Simulation summary

| formula | space group | system | theory | remark | result | experiment |
|---|---|---|---|---|---|---|
| hexagonal ordered W0.5Mo0.5SSe | P-6m2, No. 187 | -3% biaxial strain in the (0001) plane | PBE+D3(BJ) | - | strain energy 29.00 meV/atom; half-trace of the in-plane stress tensor (compression negative) -8.712 GPa | - |
| InSn2 | P2 | - | PBE+D3 | - | formation energy 0.05 eV per atom | - |
| tetragonal Au1 F4 Na1 | I4/mcm, No. 140 | +2% biaxial strain in the (110) plane | DFT-PBEsol | doubtful | hole effective mass (harmonic mean over directions) 2.312 m0 | - |
| tetragonal O6 Pb2 Ta1 Zr1 | P4/mmm, No. 123 | -1.5% biaxial strain in the (001) plane | SevenNet-l3i5 (machine-learned potential) | - | strain energy 6.698 meV/atom; half-trace of the in-plane stress tensor (compression negative) -5.170 GPa | - |
| Eu2STe | R-3m | - | WC | doubtful | near-Fermi-level density of states (DOS, window half-width ≈ 0.2 eV) 0.697 states/eV per atom; spin polarisation near the Fermi level 82.38 % | - |
| rhombohedral LaGaO3 | R-3c | +2.4% biaxial strain in the (0001) plane | DFT-PBE | - | calculated VBM–CBM gap 2.90 eV | unstrained LaGaO3 (Pnma): band gap 4.4 eV |
| MnNi2 | I4/mmm | - | DFT-PBE | - | atomic volume 11.8 Å^3/atom | - |
| monoclinic ordered GeS0.25Se0.75 | Pm, No. 6 | - | GLLB-SC | doubtful | hole effective mass (harmonic mean over directions) 0.606 m0 | - |
| orthorhombic Al6 As6 Ga1 P1 | Imm2, No. 44 | - | PET-OMAD-S+D3(BJ) (machine-learned potential) | - | incompressibility 74 GPa | - |
| monoclinic Ge1 Hf1 O8 Ti2 | P2, No. 3 | +1.2% biaxial strain in the (001) plane | DFT-r2SCAN | - | distance from germanium to the furthest atom in its first coordination sphere 1.935 Å; out-of-plane strain normal to (001) -1.424 % | - |
| tetragonal Bi1 Ga1 O3 | I4/mcm, No. 140 | - | DFT (LDA) | - | electron band mass 0.23 m0 | - |
| trigonal ordered Ge0.25Si0.75 | P3m1, No. 156 | +2% biaxial strain in the (10-10) plane, other dimensions held | GW (G₀W₀@PBE) | - | calculated VBM–CBM gap 0.74 eV | - |
| hexagonal Pd1 Ru1 Si1 | P-62m, No. 189 | - | DFT-PBEsol | - | magnetic moment 0.10 Bohr magnetons per atom | - |
| hexagonal Co4 Nb1 W1 | P-6m2, No. 187 | - | PET-OMat-S (machine-learned potential) | - | formation energy -0.06 eV per atom | - |
| As1 Ga1 | - | +2% biaxial strain in the (110) plane, other dimensions held | DFT-PBE | doubtful: it includes the strain energy of another functional's geometry | strain energy -7.181 meV/atom | - |
| cubic Fe1 Ni7 | Fm-3m, No. 225 | - | DFT-PBEsol | - | atomic volume 10.5 Å^3/atom | - |
| tetragonal Ag2 Cd1 Ge1 Se4 | I-42m, No. 121 | - | SevenNet-l3i5+D3(BJ) (machine-learned potential) | - | formation energy -0.24 eV per atom | - |
| I2 Sn1 | - | 2D slab | DFT-r2SCAN | - | IP 5.96 eV | - |
| hexagonal B2 Rh6 Sn5 | P-62m, No. 189 | - | PBEsol+SOC | - | calculated VBM–CBM gap 0.00 eV | - |
| hexagonal Ba2 Mn2 O1 Sb2 | P63/mmc, No. 194 | - | DFT-HSE06 | - | max. atomic spin moment ms 4.420 μB | - |
| rhombohedral Ca3 Na1 O12 V4 | R-3, No. 148 | - | DFT-r2SCAN | - | magnetic moment 0.15 Bohr magnetons per atom | - |
| trigonal Ag2 Pb1 S5 Sn1 | P3m1, No. 156 | - | rev-vdW-DF2 | - | atomic volume 21.1 Å^3/atom | - |
| MnHfO2Br2 | Pmm2 | +1.2% uniaxial strain along [010] | rev-vdW-DF2 | - | atomic volume 20.4 Å^3/atom | - |
| GeSi5N8 | Pm | +1.2% uniaxial strain along [001] | DFT-PBEsol | - | cell length a 7.670 Å; b lattice parameter 2.934 Å; cell parameter along the c axis 7.795 Å; mass per unit volume 3.561 g/cc; mean distance to the closest neighbouring atom 1.745 Å; shortest N–neighbor distance in the first coordination shell 1.726 Å | - |
| trigonal Mo2 Ni1 | P-3m1, No. 164 | - | SevenNet-0 (machine-learned potential) | - | atomic volume 14.4 Å^3/atom | - |
| Al1 N1 | - | at 3 GPa | DFT-PBE | - | lowest optical phonon frequency at Γ (imaginary shown as negative) 236.5 cm^-1; ε∞ (isotropic average) 4.520 | Al1 N1 (P63mc) at ambient pressure: electronic permittivity 4.6 |
| HfTi3O8 | P2/m | - | DFT-PBE | doubtful: it includes the strain energy of another functional's geometry | formation energy -3.13 eV per atom | - |
| AuGaSSe | Cm | - | r2SCAN+D3(BJ) | doubtful | near-Fermi-level density of states (DOS, window half-width ≈ 0.2 eV) 0.162 states/eV per atom | - |
| Cd2Zn2S3Se | P3m1 | - | DFT-PBEsol | - | electron band mass 0.12 m0 | - |
| trigonal Hf1 S4 V1 | P-3m1, No. 164 | - | DFT-r2SCAN | doubtful: it includes the strain energy of another functional's geometry | formation energy -1.36 eV per atom | - |
| orthorhombic Pt10 Sn3 Zn3 | Amm2, No. 38 | -1.2% biaxial strain in the (100) plane | DFT-PBEsol | - | distance from zinc to the furthest atom in its first coordination sphere 3.103 Å; out-of-plane strain normal to (100) 1.569 % | - |
| WSiC2 | P3m1 | +0.5% biaxial strain in the (0001) plane | DFT-PBEsol | - | strain energy 0.805 meV/atom; half-trace of the in-plane stress tensor (compression negative) 2.191 GPa | - |